Simulation summary

BiSbSeTe2, two-dimensional structure, in-plane εxx = εyy = -1%; DFT-PBE; E_vac − E_CBM: 4.34 eV
CdSiAsCl [P3m1], at 6 GPa; rev-vdW-DF2; ΔV/V0: -11.66 %
Y2GaVO7 [No. 8]; DFT-PBEsol; lattice parameter a: 6.873 Å; lattice parameter b: 9.243 Å; c-axis length: 5.055 Å; density: 4.342 g/cm³; mean nearest-neighbour distance: 1.844 Å; ∠(a, c) of the conventional cell: 102.2 °
TiZrO4 [No. 166], 10 GPa; LAK; theoretical direct gap Eg,dir: 2.389 eV; vs experimental value: TiZrO4 (alloy, Pbcn) at ambient pressure: band gap = 3.65 eV (diffuse reflectance at room temperature)
Ba3ZrSn2O9 [No. 123], +2.4% (001) biaxial strain, out-of-plane dimension fixed; DFT-PBE; mean nearest-neighbour distance: 2.291 Å; distance from barium to the closest atom in its first coordination shell: 2.976 Å; maximum first-shell bond length around barium: 3.044 Å
In3GaN4 [No. 186], +2% (10-10) biaxial strain, out-of-plane dimension fixed; DFT (LDA); mean biaxial stress (tension positive): 6.648 GPa
LuTiFe11C [No. 44]; DFT-PBE; lattice parameter a: 4.766 Å; lattice parameter b: 8.525 Å; c-axis length: 8.470 Å
PtVGeSi [No. 6], (001) biaxial strain, ε = -1.5%; DFT (LDA); density of states within about 0.2 eV of the Fermi energy: 0.636 states/eV per atom
Sn4S2SeTe, two-dimensional structure, at the lattice parameters of Ge4S2SeTe; DFT-PBE (remark: doubtful); ionization potential (IP): 3.68 eV
TiFeTe4 [No. 10]; DFT-PBEsol (remark: not the ground state); magnetization M: 0.15 μB per atom
cubic perovskite BaRuO3 [No. 221], 2 GPa; DFT-PBEsol; average volume per atom: 12.4 Å³ per atom; vs experimental value: BaRuO3 (R-3m) at ambient pressure: volume = 13.78 Å³/atom (diffraction)
WSe3 [No. 130]; HSE03; theoretical band gap Eg: 0.57 eV
WMo3N4 [No. 156], P3m1 atomic arrangement with 12% mixed pairs; MACE-MPA-0 (machine-learned potential); average volume per atom: 9.9 Å³ per atom
Hf2SnSiO8 [I-4m2], -1.5% biaxial strain in the (110) plane; DFT (r2SCAN) (remark: doubtful); directionally averaged hole effective mass (harmonic mean): 3.854 m_0
CdHgSe2 [P4/mmm]; LAK; average volume per atom: 25.2 Å³ per atom
GaBP2 [No. 160]; r²SCAN+D3(BJ) (remark: doubtful: it includes the strain energy of another functional's geometry); formation energy from the elements: -0.21 eV/atom